Formula & Space group & Case & Functional & Remark & Result & lab value \\
\hline
AgGaTe$_2$O$_8$ & C2/m, No. 12 & - & MACE-MPA-0 (machine-learned potential) & - & G$_H$ 17.02 GPa; Young's modulus E in the Hill approximation 44.14 GPa; Poisson's ratio (Hill) 0.297; longitudinal acoustic velocity (polycrystalline average) 3.494 km s⁻¹; transverse elastic wave velocity in the polycrystal 1.877 km s⁻¹; θ$_D$ from elastic constants 247.3 K & - \\
RbRhTe$_2$ & P-3m1, No. 164 & - & PET-MAD-S 1.6 (machine-learned potential) & - & K$_0$ 45 GPa & - \\
Cr$_3$Si (trichromium silicide) & Pm-3n, No. 223 & (001) biaxial strain, ε = -1.2% & PBEsol+DMFT & - & largest screened d-shell local moment in the paramagnetic phase 0.156 μ_B; largest equal-time local magnetic moment of any d shell 1.910 μ_B; quasiparticle mass renormalisation 1.231 & - \\
SrMg$_2$InZn & I4mm, No. 107 & in the unit cell of SrMg$_2$InSn & r2SCAN & - & average nearest-neighbor distance ⟨d$_{NN}$⟩ 2.969 Å; average distance from the Zn site to its 5 nearest neighbors 2.854 Å & - \\
Ti2MoAlC2 & P63mc & - & r2SCAN & - & atomic volume 12.4 A^3/atom & - \\
PbCu$_2$SiSe$_2$Te$_2$ & C2, No. 5 & - & PBEsol & without LO-TO splitting & highest-frequency Γ mode without LO–TO splitting 375 cm-1 & - \\
Zr$_2$AgCu & P4mm, No. 99 & - & PET-MAD-S 1.6 (machine-learned potential) & - & lowest zone-centre optic mode frequency (negative when imaginary) 123.6 cm-1 & - \\
Cu$_2$Co$_2$PtNi & P4/mmm, No. 123 & (001) biaxial strain, ε = +1% & EAM (force field) & without LO-TO splitting & highest-frequency Γ mode without LO–TO splitting 284 cm-1 & - \\
ZnAl$_2$SnP$_4$ & I-42m, No. 121 & - & PBEsol & - & lowest zone-centre optic mode frequency (negative when imaginary) 100.5 cm-1 & - \\
Al$_3$B$_3$As$_4$Sb$_2$ & P3m1, No. 156 & under biaxial strain of +1.5% in the (0001) plane, other dimensions fixed & AM05 & doubtful: the k-mesh, or the interpolation on it, may be too coarse & E$_{strained}$ − E$_{unstrained}$ 3.658 meV per atom; mean biaxial stress (tension positive) 2.119 GPa & - \\
La7GaO12 & P1 & - & PBEsol & - & formation energy per atom -3.19 eV/atom & - \\
Mg2ScAu & P4mm & - & PBEsol & - & formation energy per atom -0.41 eV/atom & - \\
In2Te & P-3m1 & - & PBEsol & - & DOS near E$_F$ (about ±0.2 eV) 0.348 states/eV per atom & - \\
TiSi4C5 & P3m1 & - & GFN1-xTB (tight binding) & - & atomic volume 11.3 A^3/atom & - \\
SrMgScPt$_2$ & I-4m2, No. 119 & - & r²SCAN+rVV10 & doubtful: it includes the strain energy of another functional's geometry & formation energy per atom -0.96 eV/atom & - \\
In$_4$PAsSb$_2$ & Pmm2, No. 25 & under biaxial strain of +1% in the (001) plane, other dimensions fixed & r2SCAN & without LO-TO splitting & highest-frequency Γ mode without LO–TO splitting 276 cm-1 & - \\
PbH2CdO2Cl2 & P3m1 & - & G0W0+BSE & - & lowest direct exciton binding energy 0.560 eV; lowest optically allowed excitonic transition energy 4.608 eV; 589 nm refractive index with excitonic contributions included 2.027 & - \\
MgCdZn$_2$S$_4$ & P-42m, No. 111 & - & GW (G₀W₀@HSE06) & - & calculated electronic band gap 3.71 eV & - \\
W$_3$Ge$_5$As & C2, No. 5 & - & PBEsol & - & formation energy per atom 0.13 eV/atom & - \\
Mn$_2$YBiO$_6$ & R3, No. 146 & in the unit cell of Mg$_2$YBiO$_6$ & r2SCAN & without LO-TO splitting & highest-frequency Γ mode without LO–TO splitting 512 cm-1 & - \\
AlBN$_2$ & R3m, No. 160 & uniaxial strain ∥ [0001]: +1.5% & LDA & - & calculated electronic band gap 2.81 eV & - \\
Bi$_2$S$_2$Se & C2/m, No. 12 & - & HSE06+D3(BJ) & - & calculated electronic band gap 1.20 eV & - \\
HfS2 & C2/m & - & PBEsol & doubtful & relative permittivity ε$_r$ (electronic contribution, averaged over directions) 10.69; polarization-averaged long-wavelength refractive index 3.269 & HfS2 (P-3m1): electronic permittivity = 6.2 (in the basal plane), refractive index = 2.49 \\
Cu$_4$ZrS$_4$ & I-42m, No. 121 & - & LDA & - & calculated electronic band gap 1.76 eV & - \\
Cu2ZnSiSe2Te2 & Fmm2 & - & r2SCAN & without LO-TO splitting & highest-frequency Γ mode without LO–TO splitting 371 cm-1 & - \\
Sc4PN3 & Pm-3m & - & PBEsol & - & formation energy per atom -1.59 eV/atom & - \\
CuAgSn & P4/nmm & - & BEEF-vdW & - & calculated electronic band gap 0.00 eV & - \\
Ru$_2$AlNi & Pmm2, No. 25 & - & PBEsol & - & Poisson's ratio (Hill) 0.311; longitudinal acoustic velocity (polycrystalline average) 6.352 km s⁻¹; transverse elastic wave velocity in the polycrystal 3.324 km s⁻¹; θ$_D$ from elastic constants 473.3 K & - \\
Na2SnTeO6 & R3 & - & PBEsol & - & G$_H$ 35.14 GPa; Young's modulus E in the Hill approximation 90.94 GPa; C11 193.9 GPa; C12 89.67 GPa; C13 24.77 GPa & - \\
Sc$_2$ZrGa & Pmmm, No. 47 & - & PBEsol & - & formation energy per atom -0.27 eV/atom & - \\
ZrTiMoCu & F-43m, No. 216 & - & EAM (force field) & - & atomic volume 16.7 A^3/atom & - \\
NaScBi2O6 & R3 & - & N12 & - & average electron effective mass 0.54 m_e & - \\